Q: What does r²SCAN+rVV10, harmonic give for ScGeTe4 (space group P-1) (remark: relaxed again to a volume 8% larger than its try's)?
A: The lowest optical phonon at Γ (negative if imaginary) by r2SCAN is 23 cm⁻¹, the highest phonon at Γ without the LO shift by r2SCAN is 260 cm⁻¹, the lowest phonon among the waves that double the cell (negative if imaginary) by r2SCAN is -12 cm⁻¹, the most imaginary phonon (negative, or 0 if there is none) by r2SCAN is -12 cm⁻¹ and the top of the phonon spectrum by r2SCAN is 262 cm⁻¹.

Q: What does r²SCAN give for Cd2HfO4 (space group C2/m)?
A: The density is 8.19 g/cm³, the energy above competing phases is 96 meV/atom and the cohesive energy is 5.09 eV/atom.

Task: estimate the r²SCAN result for Sr3P14 (space group P2_1/c).
Answer: lattice thermal conductivity along a at 300 K by the Boltzmann equation in r2SCAN 0.71 W/(m K), lattice thermal conductivity along b at 300 K by the Boltzmann equation in r2SCAN 0.43 W/(m K), lattice thermal conductivity along c at 300 K by the Boltzmann equation in r2SCAN 0.55 W/(m K), free path beyond which half of the heat is carried at 300 K by the Boltzmann equation in r2SCAN 6.0 nm, mean lattice thermal conductivity with one isotope of each element at 300 K by the Boltzmann equation in r2SCAN 0.56 W/(m K) and share of the heat-carrying phonons' scattering that is by four-phonon collisions at 300 K by the Boltzmann equation in r2SCAN 12.0 %

Q: What does r²SCAN give for Na2Sr3Pt (space group Cmmm)?
A: The magnetic moment is 0.00 μB per atom.

Q: What does r²SCAN give for the (101) surface of Ba3SiO5 (space group I4/mcm)?
A: The surface energy is 0.80 J/m².

Q: What does r²SCAN give for TlY2CuS4 (space group Cmcm) (gap: G0W0, wavelength: 248, thickness: 500)?
A: The calculated Kane energy of the transition across the least direct gap is 0.00 eV.

Q: What does r²SCAN give for CuSb (space group P6_3/mmc)?
A: The volume is 19.3 Å³ per atom.

Task: estimate the r²SCANh result for chalcopyrite CuBSe2.
Answer: calculated least direct gap 2.30 eV, calculated band gap with spin-orbit coupling 2.27 eV, density 5.72 g/cm³ and energy above competing phases 3 meV/atom

Q: What does HSE06 give for SbAsTeSe2 (space group R3m)?
A: The calculated least direct gap is 0.48 eV.

Task: estimate the HSEsol, of the electrons alone, at long wavelengths result for Sr2CdO2I2 (space group C2/m).
Answer: birefringence 0.091 and refractive index 2.012

Task: estimate the r²SCAN+U result for Ag2CuFeO4 (space group P2/m).
Answer: density 6.85 g/cm³ and energy above competing phases 20 meV/atom

Task: estimate the harmonic phonons in HSE06 (as a correction to r²SCAN's) result for calcite-type AlBO3 (space group R-3c).
Answer: mean phonon frequency by HSE06 618.5 cm⁻¹, zero-point energy by HSE06 115.0 meV per atom, lowest phonon among the waves that double the cell (negative if imaginary) by HSE06 198 cm⁻¹ and highest phonon by HSE06 1470 cm⁻¹

Task: estimate the r²SCAN+U+rVV10 result for CaFe2Cl8 (space group C2/c).
Answer: shear modulus 5 GPa and Young's modulus 13 GPa

Q: What does HSE06 give for lithium samarium double molybdate (space group P1)?
A: The formation energy is -2.42 eV per atom.

Task: estimate the HSE06 result for AlVO3 (space group R-3) (remark: without scattering by spins).
Answer: lattice thermal conductivity along a at 300 K by the Boltzmann equation in HSE06 20.76 W/(m K), lattice thermal conductivity along b at 300 K by the Boltzmann equation in HSE06 20.88 W/(m K), lattice thermal conductivity along c at 300 K by the Boltzmann equation in HSE06 22.48 W/(m K), mean lattice thermal conductivity with one isotope of each element at 300 K by the Boltzmann equation in HSE06 21.61 W/(m K) and lattice thermal conductivity in its best direction at 300 K by the Boltzmann equation in HSE06 22.93 W/(m K)

Q: What does r²SCAN0 give for Ba3Dy4O9 (space group R32)?
A: The volume is 16.8 Å³ per atom.
Measurements on Ba3Dy4O9 (R3) find a volume of 17.13 Å³/atom (diffraction).

Q: What does the Boltzmann equation for a metal (on r²SCAN's electron-phonon coupling, with PBEsol's spin-orbit correction) give for Y2InSn3 (space group Cmmm)?
A: The mean free path of electrons at 300 K in r2SCAN, with any correction for spin-orbit coupling is 7.1 nm, the phonon-limited resistivity at 300 K in r2SCAN, with any correction for spin-orbit coupling is 24.85 μΩ cm, the resistivity at 300 K of a square wire 8 nm wide in r2SCAN, with any correction for spin-orbit coupling is 37.2 μΩ cm, the Drude lifetime of the electrons at 300 K in r2SCAN, with any correction for spin-orbit coupling is 8.0 fs, the ratio of the highest to the lowest resistivity by direction is 1.28 and the phonon-limited resistivity at 300 K along the best direction is 21.31 μΩ cm.

Task: estimate the r²SCAN result for La6MnSn2S14 (space group P3) (remark: without scattering by spins).
Answer: lattice thermal conductivity along a at 300 K by the Boltzmann equation in r2SCAN 1.28 W/(m K), lattice thermal conductivity along b at 300 K by the Boltzmann equation in r2SCAN 1.28 W/(m K), lattice thermal conductivity along c at 300 K by the Boltzmann equation in r2SCAN 1.47 W/(m K), mean lattice thermal conductivity with one isotope of each element at 300 K by the Boltzmann equation in r2SCAN 1.35 W/(m K) and lattice thermal conductivity in its best direction at 300 K by the Boltzmann equation in r2SCAN 1.47 W/(m K)

Task: estimate the TASK result for 1T-ZrSe2 (space group P-3m1).
Answer: calculated excess of the least direct gap over the band gap in TASK 0.71 eV

Task: estimate the r²SCAN result for Mn2BeB2 (space group Cmmm).
Answer: largest atomic moment 2.07 μB, magnetisation 0.00 T, size of the spin polarisation at Fermi level 0.00 % and lead of parallel spins over the best other order -76 meV per magnetic atom

Q: What does r²SCAN give for Pr4Ni3C5 (space group C2/m)?
A: The mean ε2 of the transitions between bands from 800 to 2500 nm is 28.3, the mean absorption of a small sphere in water from 700 to 1350 nm is 6.4 μm² per μm³ and the mean absorption of a small sphere in water from 400 to 700 nm is 20.8 μm² per μm³.

Task: estimate the r²SCAN result for Co8N (space group Fm-3m).
Answer: shear modulus 100 GPa and Young's modulus 261 GPa

Task: estimate the r²SCAN result for the (10-10) surface of Ta3SiN2 (space group P63/mmc).
Answer: work function 3.53 eV

Task: estimate the rev-vdW-DF2 result for Ge2As2Se5 (space group P-3m1).
Answer: magnetic moment 0.00 μB per atom

Task: estimate the fully quasi-harmonic phonons in HSE06 (with r²SCAN's k-mesh correction) result for SrNb2O4 (space group Pbcm).
Answer: mean linear thermal expansion at 300 K in the full quasi-harmonic approximation by HSE06 6.2 10⁻⁶/K

Q: What does r²SCAN give for Mg6Rh5 (space group Immm)?
A: The calculated band gap is 0.00 eV.

Task: estimate the r²SCAN+rVV10, for the best-conducting or the mean polarisation result for InNbS2 (space group P-6m2) (remark: above a zero of ε1 at 0.35 eV that is too damped to count).
Answer: energy of the lowest plasmon for the best-conducting or the mean polarisation 19.69 eV

Task: estimate the r²SCAN+rVV10 result for Mg2TeS (space group I-42d).
Answer: calculated least direct gap 3.11 eV

Task: estimate the AMSET without the carriers' screening of phonons (r²SCAN's bands fitted to HSE06's, with spin-orbit coupling) result for Sc2TeSe2 (space group Immm).
Answer: share of polar phonons in the pure crystal's scattering of holes at 600 K 98 %, ratio of the best axis's peak power factor with holes at 600 K by AMSET to the worst axis's at that doping 6.2, peak power factor with holes at 600 K by AMSET along the best axis 12.2 μW/(cm K²), conductivity with 10¹⁹ holes per cm³ at 600 K by AMSET 61 S/cm and mobility with 10¹⁹ holes per cm³ at 600 K by AMSET 38 cm²/(V s)

Q: What does r²SCAN+rVV10 give for a (10-10)-oriented gallium mononitride surface?
A: The ionization energy is 5.89 eV.
As measured, GaN (P63mc) has an ionisation energy of 7.5 eV (p-type; sum of electron affinity and band gap).

Task: estimate the r²SCAN with independent particles and HSE06's gap, at long wavelengths result for Cu2CdSiTe4 (space group I-42m) (gap: HSE06, wavelength: 589, thickness: 500).
Answer: long-wave refractive index by independent particles 3.08 and long-wave birefringence by independent particles 0.099

Task: estimate the r²SCAN+rVV10, with independent particles result for Mn8Ge (space group Fmmm).
Answer: film's extinction coefficient k at 365 nm 2.51 and film's refractive index n at 365 nm 2.74